{"compound": "monoclinic copper germanium sulphide", "method": "DFT (LDA)", "longitudinal acoustic velocity (vL) [km/s]": 5.59, "shear-wave speed [km/s]": 2.89, "Debye temperature θD [K]": 368, "experiment": "longitudinal speed of sound 5.66 km/s (298 K, ultrasonic), Debye temperature 254 K (300 K)"}
{"compound": "fcc Ir", "space_group": "Fm-3m", "method": "r2SCAN+D3", "longitudinal acoustic velocity (vL) [km/s]": 5.64, "shear-wave speed [km/s]": 3.30, "Debye temperature θD [K]": 451, "experiment": "longitudinal speed of sound 5.444 km/s (298 K, quasi-isotropic), transverse speed of sound 3042 m/s (polycrystal, 293 K), Debye temperature 425 K (A1)"}
{"compound": "zhangpeishanite (barium chlorofluoride)", "method": "revPBE+D3", "longitudinal acoustic velocity (vL) [km/s]": 3.83, "shear-wave speed [km/s]": 2.04, "Debye temperature θD [K]": 236}
{"compound": "wurtzite zinc monoxide", "space_group": "P63mc", "method": "DFT (LDA)", "longitudinal acoustic velocity (vL) [km/s]": 6.06, "shear-wave speed [km/s]": 2.68, "Debye temperature θD [K]": 400, "experiment": "longitudinal speed of sound 6.4 km/s (300 K), transverse speed of sound 2.72 km/s, Debye temperature 415.8 K (wurtzite, single crystal, 293 K, from elastic constants, ultrasonic pulse)"}
{"compound": "V2C", "space_group": "Pbcn", "method": "LAK", "longitudinal acoustic velocity (vL) [km/s]": 8.56, "shear-wave speed [km/s]": 4.63, "Debye temperature θD [K]": 690, "experiment": "VC0.5 (alloy, orthorhombic, Pbcn): Debye temperature 490 K (calorimetric)"}
{"compound": "Ba2BiFeS5", "space_group": "Pnma", "method": "revPBE", "longitudinal acoustic velocity (vL) [km/s]": 3.19, "shear-wave speed [km/s]": 1.86, "Debye temperature θD [K]": 199}
{"compound": "yttrium hexaboride (YB6)", "space_group": "Pm-3m", "method": "RPBE", "longitudinal acoustic velocity (vL) [km/s]": 8.54, "shear-wave speed [km/s]": 4.52, "Debye temperature θD [K]": 626, "experiment": "Debye temperature 706 K (CaB6-type cubic, single crystal, calorimetric, low-temperature specific heat)"}
{"compound": "half-Heusler TiCoSb", "space_group": "F-43m", "method": "vdW-DF-cx", "longitudinal acoustic velocity (vL) [km/s]": 5.84, "shear-wave speed [km/s]": 3.23, "Debye temperature θD [K]": 421, "experiment": "longitudinal speed of sound 5.691 km/s (half-Heusler, ceramic), transverse speed of sound 3.23 km/s (half-Heusler, ceramic), Debye temperature 416 K (polycrystal, from elastic constants, from speeds of sound)"}
{"compound": "LaAu2Ge2", "space_group": "I4/mmm", "method": "DFT (PBE)", "longitudinal acoustic velocity (vL) [km/s]": 3.54, "shear-wave speed [km/s]": 1.75, "Debye temperature θD [K]": 210}
{"compound": "rubidium-intercalated graphite (RbC8)", "method": "revTPSS", "longitudinal acoustic velocity (vL) [km/s]": 8.73, "shear-wave speed [km/s]": 5.28, "Debye temperature θD [K]": 345, "experiment": "Debye temperature 361.9 K (calorimetric, low-temperature calorimetry)"}
{"compound": "CdO", "space_group": "Fm-3m", "method": "PBE+D3", "longitudinal acoustic velocity (vL) [km/s]": 4.97, "shear-wave speed [km/s]": 2.43, "Debye temperature θD [K]": 344, "experiment": "Debye temperature 255 K (NaCl structure, diffraction, neutral-atom scattering factors, X-ray Debye-Waller factors)"}
{"compound": "lanthanum oxysulphate (La2O2(SO4))", "space_group": "C2/c", "method": "optB88-vdW", "longitudinal acoustic velocity (vL) [km/s]": 5.53, "shear-wave speed [km/s]": 2.78, "Debye temperature θD [K]": 385, "experiment": "Debye temperature 360 K (powder, calorimetric, common value for Y, La and Eu compounds, +/-50 K, heat-pulse calorimetry)"}
{"compound": "caesium dihydrogen phosphate (CsH2PO4)", "space_group": "P21/m", "method": "vdW-DF2", "longitudinal acoustic velocity (vL) [km/s]": 3.43, "shear-wave speed [km/s]": 1.79, "Debye temperature θD [K]": 232}
{"compound": "C15b ZrNi5", "method": "r2SCAN+D3", "longitudinal acoustic velocity (vL) [km/s]": 6.19, "shear-wave speed [km/s]": 3.39, "Debye temperature θD [K]": 491, "experiment": "Debye temperature 485 K (AuBe5 type)"}
{"compound": "C40 vanadium disilicide", "method": "r2SCAN+D4", "longitudinal acoustic velocity (vL) [km/s]": 9.32, "shear-wave speed [km/s]": 5.90, "Debye temperature θD [K]": 835, "experiment": "longitudinal speed of sound 8.757 km/s (ultrasonic), transverse speed of sound 5.54 km/s (by ultrasonic measurement), Debye temperature 660 K (calorimetric, low-temperature specific heat)"}
{"compound": "elemental silicon-I", "method": "AM05", "longitudinal acoustic velocity (vL) [km/s]": 8.69, "shear-wave speed [km/s]": 5.18, "Debye temperature θD [K]": 625, "experiment": "longitudinal speed of sound 8.98 km/s (cubic, 0 K), transverse speed of sound 5.35 km/s (298 K, isotropic average from elastic moduli), Debye temperature 645 K (single crystal, 280 K)"}
{"compound": "NaCl-type rubidium iodide", "method": "AM05", "longitudinal acoustic velocity (vL) [km/s]": 2.11, "shear-wave speed [km/s]": 1.18, "Debye temperature θD [K]": 102, "experiment": "longitudinal speed of sound 2.24 km/s (B1, polycrystal), transverse speed of sound 1.198 km/s (298 K), Debye temperature 103 K (0 K)"}
{"compound": "barium manganese arsenide (BaMn2As2)", "space_group": "I4/mmm", "method": "BEEF-vdW", "longitudinal acoustic velocity (vL) [km/s]": 3.77, "shear-wave speed [km/s]": 2.21, "Debye temperature θD [K]": 253, "experiment": "Debye temperature 246 K (tetragonal ThCr2Si2-type, calorimetric, low-temperature heat capacity)"}
{"compound": "Er3Al5O12 garnet", "method": "PBE+D3", "longitudinal acoustic velocity (vL) [km/s]": 7.13, "shear-wave speed [km/s]": 4.11, "Debye temperature θD [K]": 617, "experiment": "Debye temperature 630 K"}
{"compound": "Na2Ti2As2O", "space_group": "I4/mmm", "method": "AM05", "longitudinal acoustic velocity (vL) [km/s]": 5.20, "shear-wave speed [km/s]": 2.90, "Debye temperature θD [K]": 363}
{"compound": "antifluorite dimagnesium germanide", "space_group": "Fm-3m", "method": "vdW-DF2", "longitudinal acoustic velocity (vL) [km/s]": 5.69, "shear-wave speed [km/s]": 3.61, "Debye temperature θD [K]": 417, "experiment": "Debye temperature 492 K (single crystal, from elastic constants)"}
{"compound": "PdGa", "space_group": "P213", "method": "vdW-DF3-opt2", "longitudinal acoustic velocity (vL) [km/s]": 4.61, "shear-wave speed [km/s]": 2.32, "Debye temperature θD [K]": 315}
{"compound": "ThCr2Si2-type BaPd2As2", "space_group": "I4/mmm", "method": "vdW-DF-cx", "longitudinal acoustic velocity (vL) [km/s]": 4.03, "shear-wave speed [km/s]": 2.14, "Debye temperature θD [K]": 258, "experiment": "BaPd2As2 (ThCr2Si2-type tetragonal, I4/mmm): Debye temperature 137 K (single crystal, calorimetric, specific heat)"}
{"compound": "ytterbium hexaboride (YbB6)", "space_group": "Pm-3m", "method": "revPBE+D3", "longitudinal acoustic velocity (vL) [km/s]": 6.86, "shear-wave speed [km/s]": 3.83, "Debye temperature θD [K]": 538, "experiment": "Debye temperature 265 K (298 K, from elastic constants, derived from measured elastic constants)"}
{"compound": "CeCo3B2", "space_group": "P6/mmm", "method": "BLYP", "longitudinal acoustic velocity (vL) [km/s]": 6.22, "shear-wave speed [km/s]": 3.43, "Debye temperature θD [K]": 502, "experiment": "Debye temperature 278 K (calorimetric, specific heat)"}
{"compound": "rock-salt titanium(III) nitride", "space_group": "Fm-3m", "method": "AM05", "longitudinal acoustic velocity (vL) [km/s]": 10.2, "shear-wave speed [km/s]": 6.05, "Debye temperature θD [K]": 946, "experiment": "longitudinal speed of sound 9.4 km/s (Brillouin scattering), transverse speed of sound 5.72 km/s (Brillouin scattering), Debye temperature 636 K (B1, calorimetric, computed per mole of metal atoms, not per mole of all atoms, low-temperature specific heat)"}
{"compound": "galena (lead monosulfide)", "space_group": "Fm-3m", "method": "MS2", "longitudinal acoustic velocity (vL) [km/s]": 3.67, "shear-wave speed [km/s]": 2.05, "Debye temperature θD [K]": 221, "experiment": "longitudinal speed of sound 3450 m/s, or 3.45 km/s (300 K, ultrasonic pulse-echo), transverse speed of sound 1900 m/s, or 1.9 km/s (300 K, ultrasonic pulse-echo), Debye temperature 227 K (cubic, single crystal)"}
{"compound": "clathrate-I Ba4Cu3Ge20", "method": "DFT (LDA)", "longitudinal acoustic velocity (vL) [km/s]": 4.20, "shear-wave speed [km/s]": 2.20, "Debye temperature θD [K]": 262, "experiment": "Debye temperature 283 K (clathrate, X-ray powder diffraction)"}
{"compound": "V2CAs MAX phase", "method": "vdW-DF-cx", "longitudinal acoustic velocity (vL) [km/s]": 7.55, "shear-wave speed [km/s]": 4.32, "Debye temperature θD [K]": 625, "experiment": "Debye temperature 444 K (211 MAX phase, calorimetric)"}
{"compound": "fcc caesium", "method": "DFT (PBEsol)", "longitudinal acoustic velocity (vL) [km/s]": 1.23, "shear-wave speed [km/s]": 0.603, "Debye temperature θD [K]": 40.1, "experiment": "Cs (Im-3m): longitudinal speed of sound 1090 m/s (295 K), transverse speed of sound 590 m/s (295 K); Cs (bcc, Im-3m): Debye temperature 38 K"}
{"compound": "Ba", "space_group": "Im-3m", "method": "RPBE", "longitudinal acoustic velocity (vL) [km/s]": 2.10, "shear-wave speed [km/s]": 1.24, "Debye temperature θD [K]": 95.2, "experiment": "longitudinal speed of sound 2080 m/s, or 2.08 km/s (bcc, 293 K), transverse speed of sound 1.28 km/s, Debye temperature 110 K (compiled low-temperature limit)"}
{"compound": "bcc elemental iron", "space_group": "Im-3m", "method": "r2SCAN+D4", "longitudinal acoustic velocity (vL) [km/s]": 5.84, "shear-wave speed [km/s]": 2.92, "Debye temperature θD [K]": 424, "experiment": "longitudinal speed of sound 5.97 km/s (polycrystal, 300 K, inelastic X-ray scattering), transverse speed of sound 3.2 km/s (isotropic average), Debye temperature 467 K (α, bcc)"}